Cd2AlSbSe2 (Pmn21); HSE; volume 29.0 Å³/atom
InAlN2 (Pna21); r²SCAN; calculated least direct gap 2.04 eV; vs lab value: Al0.5In0.5N (alloy, wurtzite, P63mc): optical gap 2.56 eV (film, sputtered on sapphire, degenerate n-type 10^20-10^21 cm-3, Burstein-Moss shifted)
MgPdGa (Pnma); r²SCAN; shear modulus 33 GPa; Young's modulus 89 GPa
LiBiS2 (R-3m); r²SCAN; density 5.40 g/cm³; energy above competing phases -5 meV/atom; cohesive energy 3.29 eV/atom
NaAlGeO4 (I-4); r2SCAN, for one domain at 0 K; size of the longitudinal piezoelectric coefficient d along c 0.0 pC/N
RaPdAs (P63/mmc); r²SCAN; energy of formation -0.95 eV/atom
Mg3BN3 (P4/mmm); r2SCAN+rVV10 (remark: without LO-TO splitting); top optical phonon 1776 cm-1
LaPt3 (Pm-3m); r2SCAN+rVV10; volume 18.4 Å³/atom; vs lab value: volume 16.91 Å³/atom (diffraction)
Al6Si4Sb (R-3c); r²SCAN; density 3.30 g/cm³; energy above competing phases 389 meV/atom; cohesive energy 3.55 eV/atom; states at Fermi level 0.39 per eV per atom
Rb2SiF6 (Fm-3m); r2SCAN+rVV10 (remark: without LO-TO splitting); top optical phonon 727 cm-1; vs lab value: highest zone-centre phonon 732 cm⁻¹ (powder, infrared absorption in Nujol mull)
Bi2I5Cl (P1); r2SCAN+rVV10; net moment 0.00 μB/atom
SrCa3Pd (Pm-3m); r²SCAN; energy of formation -0.31 eV/atom
KLa2CuSeS3 (Cmcm); r²SCAN; net moment 0.00 μB/atom
Hg4SiSe6 (Cc); r2SCAN+rVV10; density 7.49 g/cm³; energy above competing phases 6 meV/atom; cohesive energy 2.50 eV/atom
Ba2CuN2 (I4/mmm); r2SCAN+rVV10; volume 21.2 Å³/atom
CrMn2P12 (C2/c); r²SCAN; energy of formation -0.27 eV/atom
Rb4Zr3Se14 (C2/c); r2SCAN+rVV10; energy of formation -1.18 eV/atom
NaZn4AsTe3 (P63mc); r²SCAN; static permittivity 12.8
Zr3Sn (Cmcm); r²SCAN; volume 22.3 Å³/atom; vs lab value: Zr3Sn (Pm-3n): volume 22.31 Å³/atom (diffraction)
Hg3Tl7 (P63mc); GGA-PBEsol; mean linear thermal expansion at 300 K in the full quasi-harmonic approximation by PBEsol 33.3 10⁻⁶/K; share of the other modes' expansion at 300 K that stiffening modes cancel, by PBEsol 12 %; adiabatic warming under pressure at 300 K by PBEsol 15.1 K/GPa
AgAlPo2 (I-42d); HSE; calculated band gap 0.58 eV
Ge3P2 (C2/m); r²SCAN; volume 24.2 Å³/atom
gamma′-GaSe; HSE; calculated band gap 1.71 eV; vs lab value: GaSe (P-6m2): band gap 2.03 eV (300 K, quoted from Bube 1960)
Ti2GaO (P63/mmc); r2SCAN+rVV10; density 5.98 g/cm³; energy above competing phases 108 meV/atom; cohesive energy 5.56 eV/atom; states at Fermi level 0.67 per eV per atom